First-principles data

| formula | space group | theory | remark | maximum zone-center phonon frequency (no LO-TO splitting) [cm^-1] | experimental value |
|---|---|---|---|---|---|
| Ba3Y2WO9 | P-3m1 | r²SCAN | has imaginary modes; without LO-TO splitting | 835 | - |
| Ag2Cr2PS6 | C2/m | r²SCAN | has imaginary modes; without LO-TO splitting | 420 | - |
| CuCoPdO4 | Imma | r²SCAN+U | without LO-TO splitting | 627 | - |
| TiSn9O20 | C2/m | r²SCAN | without LO-TO splitting | 769 | - |
| Ni8Ge | I4/mmm | r²SCAN | without LO-TO splitting | 272 | - |
| Cu2GeS3 | P31m | r²SCAN | without LO-TO splitting | 374 | - |
| MnHfSnO6 | P42nm | r²SCAN+U | without LO-TO splitting | 788 | - |
| CdI2-type VI2 | P-3m1 | r²SCAN+U+rVV10 | without LO-TO splitting | 216 | - |
| BaGdCl5 | C2/c | r²SCAN+rVV10 | without LO-TO splitting | 267 | - |
| Ca2OsH6 | Fm-3m | r²SCAN | without LO-TO splitting | 1972 | - |
| CoGe | Pnma | r²SCAN | without LO-TO splitting | 301 | - |
| PtN2 | Pa-3 | r²SCAN | without LO-TO splitting | 903 | highest zone-centre phonon 891 cm⁻¹ (Raman) |
| MnZr4(PO4)6 | R-3 | r²SCAN+U | without LO-TO splitting | 1251 | - |
| SrGeV2O8 | C2/c | r²SCAN | without LO-TO splitting | 1004 | - |
| Cu(IO3)2 | P21 | r²SCAN | without LO-TO splitting | 794 | - |
| NaGaH3BP2O10 | C2/c | r²SCAN | has imaginary modes; without LO-TO splitting | 3556 | - |